Computed values

- Mo₂In₃Sb [#42]: HSE06 hybrid DFT compression modulus 102 GPa
- CaPb2WO6 [C2/m]: HSEsol theoretical energy gap 2.92 eV
- AgTaWMo [#35]: PET-OMat-S (machine-learned potential) (remark: without LO-TO splitting) highest Γ-point phonon frequency 199 cm-1
- MgCdHg₄Te₆ [#156], +1% biaxial strain in the (0001) plane: r2SCAN meta-GGA lattice parameter along the a axis 4.686 Å, unit cell dimension c 22.46 Å, mass density 6.626 g/cm³, mean nearest-neighbour distance 2.842 Å, minimum first-shell coordination distance d_min of Te 2.808 Å, largest Te–ligand distance in the first coordination shell 2.868 Å
- AlClI₂ [#1]: MACE-MPA-0+D3(BJ) (machine-learned potential) volume per atom 31.1 Å3/atom
- ordered GaP₀.₈Sb₀.₂ [#44], -0.5% biaxial strain in the (100) plane: PET-MAD-S 1.6 (machine-learned potential) lowest q = 0 optical phonon frequency ν_opt (minus sign if imaginary) 62.83 cm-1
- BaCoNiP₂ [#119]: DFT (PBEsol) magnetic moment 0.09 μB/atom
- Na₂Bi₂O₂SSe [#99], -1.5% uniaxial strain along [001]: DFT (PBEsol) (remark: without LO-TO splitting) highest Γ-point phonon frequency 434 cm-1
- CaPdCu₄ [#216]: DFT (PBEsol) (remark: without LO-TO splitting) highest Γ-point phonon frequency 300 cm-1
- WIr₂Ga [#123]: PET-OMat-S (machine-learned potential) volume per atom 14.7 Å3/atom
- Fe₆Co₂NiSi₃ [#44]: DFT (PBEsol) heat of formation -0.40 eV per atom
- MgZnCuInS4 [I-4]: r2SCAN meta-GGA lowest q = 0 optical phonon frequency ν_opt (minus sign if imaginary) 84.98 cm-1, ε∞ (isotropic average) 5.954, direction-averaged n(0) 2.440
- AlBNP [#156], +1.5% biaxial strain in the (0001) plane, other dimensions held: vdW-DF3-opt2 strain energy Es 6.916 meV atom⁻¹, mean in-plane stress σ∥ (positive = tensile) 6.262 GPa
- Mo₃Ni [#223]: DFT (PBEsol) theoretical energy gap 0.00 eV
- Rb₂SnMg₂Te₄ [#12]: DFT (PBEsol) static relative permittivity 22.8
- NbCoAg [P63/mmc]: rVV10 volume per atom 15.6 Å3/atom
- Mo₆GaSi [#200]: DFT (PBEsol) ρ(300 K) 17.5 μΩ cm
- ordered Mg₂Ta₀.₅Nb₀.₅N₃ [#5]: r2SCAN meta-GGA theoretical minimum direct energy gap 2.498 eV
- ordered GaP₀.₆As₀.₄ [#44]: WC theoretical energy gap 1.30 eV [measured: GaP0.6As0.4 (alloy, F-43m): band gap = 2.1 eV (300 K)]
- W₂V₃MoCr₂ [#107]: MACE-MPA-0 (machine-learned potential) heat of formation -0.05 eV per atom
- Nb₂PtAu [#65]: OFR2 heat of formation -0.40 eV per atom
- La2AuCuGe2 [P3m1]: DFT (PBEsol) volume per atom 22.1 Å3/atom
- TiHfTaGe6 [P2], at 1.5 GPa: r2SCAN meta-GGA largest Ta–ligand distance in the first coordination shell 2.881 Å, volume strain εV -1.050 %
- CsMgCuSe₂ [#67]: MACE-MPA-0 (machine-learned potential) heat of formation -0.96 eV per atom
- L12 VNi3 [Pm-3m]: PBEsol+DMFT maximum dynamically screened moment of a d shell in the paramagnetic state 0.993 Bohr magnetons, maximum instantaneous local moment of a d shell 2.084 Bohr magnetons, mass enhancement factor 1.736
- ordered CsSnBr₀.₅Cl₂.₅ [#8]: r2SCANh+SOC theoretical minimum direct energy gap 3.511 eV
- FrNa2AsSe4 [I-42m]: r2SCAN meta-GGA static relative permittivity 7.2
- SrCaHgP2 [Cmc21]: r2SCAN+D3(BJ) (remark: doubtful: it includes the strain energy of another functional's geometry) heat of formation -1.05 eV per atom
- Al2S2BrI [Pmm2]: DSH+SOC theoretical minimum direct energy gap 3.290 eV
- ordered Hf₀.₅Zr₀.₂₅Ti₀.₂₅SSe [#1]: rVV10 heat of formation -1.43 eV per atom
- SbS₂ [#12]: rev-vdW-DF2 volume per atom 25.5 Å3/atom
- LiSb₃O₄Cl₂ [#38]: PBE0 elastic-constant Debye temperature TD 299.4 K